[r2SCAN+U+rVV10 fit to orders, Monte Carlo] AgMnCl3 (Pm-3m, no. 221): Néel temperature by the fit to orders = 166 K
[r2SCAN+U fit to orders, Monte Carlo] BaFe2O4 (Ama2, no. 40), transition: Néel: Néel temperature by the fit to orders = 818 K; vs measured: BaFe2O4 (orthorhombic, Cmc21): Néel temperature 880 K
[r2SCAN+U fit to orders, Monte Carlo] cubic perovskite KMnCl3: Néel temperature by the fit to orders = 107 K; vs measured: KMnCl3 (Pnma): Néel temperature 100 K (roughly)
[r2SCAN+U fit to orders, Monte Carlo] CsFe2F7 (P4/mbm, no. 127), transition: Néel: Néel temperature by the fit to orders = 275 K
[r2SCAN+U fit to orders, Monte Carlo] rhombohedral FeF3 (R-3c), transition: Néel: Néel temperature by the fit to orders = 375 K; vs measured: Néel temperature 364.8 K (by magnetic susceptibility, on a powder)
[r2SCAN+rVV10 fit to orders, Monte Carlo] LiMn4AsTe3 (P2221, no. 17), transition: Néel: Néel temperature by the fit to orders = 368 K
[r2SCAN+U fit to orders, Monte Carlo] TlFeF4 (P4/mmm): Néel temperature by the fit to orders = 232 K
[r2SCAN+rVV10 fit to orders, Monte Carlo] CsCoO2 (P212121, no. 19), transition: Néel: Néel temperature by the fit to orders = 666 K; vs measured: CsCoO2 (Cmce): Néel temperature 423.7 K (by muon-spin relaxation)